Q: What does r2SCAN meta-GGA give for Fe3PdAs8 (P2/m)?
A: The G is 88 GPa and the elastic modulus (E) is 210 GPa.

Q: What does r2SCAN meta-GGA give for Hf(CN₂)₂ (Pnnm)?
A: The ε∞ (r2SCAN) is 4.44.

Task: estimate the r2SCAN+rVV10 result for MgGa₂Te₄ (I-4).
Answer: ρ_calc 5.01 g/cc, energy relative to the most stable decomposition products -5 meV per atom and E_coh per atom 3.13 eV atom⁻¹

Q: What does Boltzmann equation in r2SCAN give for chalcopyrite BeSiN₂ (temperature: 300, grain: 20)?
A: The average lattice thermal conductivity at 300 K from the Boltzmann transport equation with r2SCAN is 179.07 W/m-K, the 300 K lattice thermal conductivity (LTC) in the lowest-κ direction from r2SCAN Boltzmann transport calculations is 166.28 W/m-K, the ratio of κL in the most conductive direction to that in the least conductive at 300 K (Boltzmann transport, r²SCAN) is 1.23, the mean relative spectral width of the phonon modes at 300 K from Boltzmann transport theory at the r²SCAN level is 0.15 %, the fractional contribution of intermode tunnelling to κph at T = 300 K from the phonon Boltzmann equation in r2SCAN is 0.35 % and the average lattice thermal conductivity at 300 K for a grain size of 20 nm (r2SCAN) is 26.5 W/m-K.

Q: What does r2SCAN meta-GGA give for Fe₂CoNi (Fm-3m)?
A: The ρ_calc is 8.27 g/cc, the energy relative to the most stable decomposition products is 89 meV per atom and the electronic density of states at the Fermi level N(EF) is 1.27 per eV per atom.

Q: What does r2SCAN meta-GGA give for Ga₂BiSb₂ (P3m1) (treated as non-magnetic)?
A: The mean atomic volume is 30.4 Å³ per atom.

Q: What does PBEsol, with the gap widened to HSE06's give for BiMg2GaO6 (R3) (carriers: electrons)?
A: The electronic part of the relative permittivity after widening the bandgap to that of HSE06 is 4.0 and the static relative permittivity εr with the bandgap opened to match HSE06 is 11.6.

Task: estimate the r2SCAN+U result for Pt₂TiO₆ (P4₂/mnm) (temperature: 300).
Answer: largest principal value of the r2SCAN+U BTE lattice thermal conductivity tensor at 300 K 36.61 W/m-K, orientation-averaged κph at 300 K with all elements monoisotopic (Boltzmann transport, r2SCAN with a Hubbard U correction) 30.33 W/m-K, 4-phonon to total scattering rate ratio τ_4ph⁻¹/τ_tot⁻¹ for heat-carrying modes (phonon BTE, r2SCAN+U, 300 K) 3.8 %, mean free path at which the normalized cumulative κph reaches 0.5 at 300 K in r²SCAN+U BTE calculations 86.6 nm, BTE-calculated LTC along the a axis at 300 K using r2SCAN+U 26.70 W/m-K and lattice thermal conductivity along the b axis at 300 K (BTE, r2SCAN+U) 26.70 W/m-K

Q: What does r2SCAN+rVV10 give for the (110) surface of simple cubic BaBiO₃?
A: The E_vac − EF is 4.64 eV.

Task: estimate the HSE06 hybrid DFT result for LiMgCdInTe₄ (I-4).
Answer: mean atomic volume 34.0 Å³ per atom

Q: What does r2SCAN+U give for Tl₃Cu₅O₄ (P2₁/c)?
A: The B0 is 23 GPa.

Q: What does DFT (PBEsol) give for NaCaHgAlS₄ (Pc)?
A: The mean atomic volume is 21.9 Å³ per atom.

Task: estimate the r2SCAN+U result for MoO3 (C2).
Answer: mean atomic volume 13.7 Å³ per atom
In the lab, MoO3 (Pnma) shows a volume of 12.69 Å³/atom (diffraction).

Q: What does DFT (PBEsol) give for Ti₇Pd₉Sb₉ (C2)?
A: The G is 39 GPa and the elastic modulus (E) is 106 GPa.

Task: estimate the r2SCAN+rVV10 result for the (301) surface of VSbO₄ (I4₁/amd) (remark: perhaps lowered by a distortion).
Answer: surface formation energy 0.29 J/m^2

Q: What does r2SCAN meta-GGA give for the (10-12) surface of AgZn₃ (P-6m2)?
A: The surface formation energy is 0.97 J/m^2.

Task: estimate the r2SCAN meta-GGA result for Ba₂Fe₂SiO₇ (Cmm2) (element: O).
Answer: mean O 1s core-level shift due to screening 1.62 eV

Q: What does DFT (PBEsol) give for Ti₂B₂C (R-3m)?
A: The electrical resistivity at 300 K is 6.1 μΩ-cm.

Task: estimate the r2SCAN meta-GGA result for the (301) surface of Si₂C (P4₃2₁2).
Answer: surface formation energy 1.72 J/m^2

Q: What does r2SCAN+rVV10 give for In₃AsTe₃ (Cm)?
A: The ΔHf is -0.39 eV atom⁻¹.

Q: What does PBEsol, with HSE06's band energies give for Cd3BeTe4 (I-42m) (carriers: electrons)?
A: The percentage of n-type resistivity due to acoustic-phonon scattering, rounded to the nearest 5% is 0.00 % and the HSE06 electron DOS effective mass is 0.13 m₀.

Task: estimate the Meep, on PBEsol with the gap of HSE06 result for ScMgRhSn (F-43m) (gap: HSE06, wavelength: 365, period: 100, width: 30, height: 150).
Answer: polarization extinction ratio (PER) of the wire grid at 365 nm 55.0 dB and TM transmittance of the wire-grid polarizer at 365 nm 57 %

Q: What does r2SCAN+rVV10 give for the (01-15) surface of ZnSi₂S (R3m) (remark: may be polar)?
A: The surface formation energy is 1.26 J/m^2.

Task: estimate the r2SCAN meta-GGA result for ZnAl₄ (R-3m).
Answer: transport spin polarization (negative if minority spins dominate) 0.00 %, lowest plasma frequency ωp along any direction 10.48 eV, maximum directional plasma frequency ωp,max 10.68 eV, resistivity scaling figure of merit ρ0 × λ 6.4 10⁻¹⁶ Ω m², resistivity × electron MFP, best axis 6.3 10⁻¹⁶ Ω m² and resistivity scaling figure of merit ρ0 × λ (worst axis) 6.7 10⁻¹⁶ Ω m²